Calculated properties

With PET-MAD-S 1.6 (machine-learned potential), we obtain for HfTiCAs (P3m1) a lowest q = 0 optical phonon frequency ν_opt (minus sign if imaginary) of 143.3 1/cm.
With GGA-PBEsol, we obtain for AlWZrC (P63mc) a B_0 of 175 GPa.
Calculations on Föppl-structure lithium peroxide (+3% biaxial strain parallel to (11-20)) with AM05 yield a total energy per atom referenced to zero strain of 6.443 meV/atom and a mean in-plane stress σ_∥ (positive = tensile) of 4.050 GPa.
Calculations on B4 zinc(II) oxide (-1.5% biaxial strain parallel to (0001)) with PET-OMAD-S (machine-learned potential) yield a mean atomic volume of 12 Å3/atom. Measurements on unstrained ZnO (P63mc) find a volume of 11.80 Å³/atom (diffraction).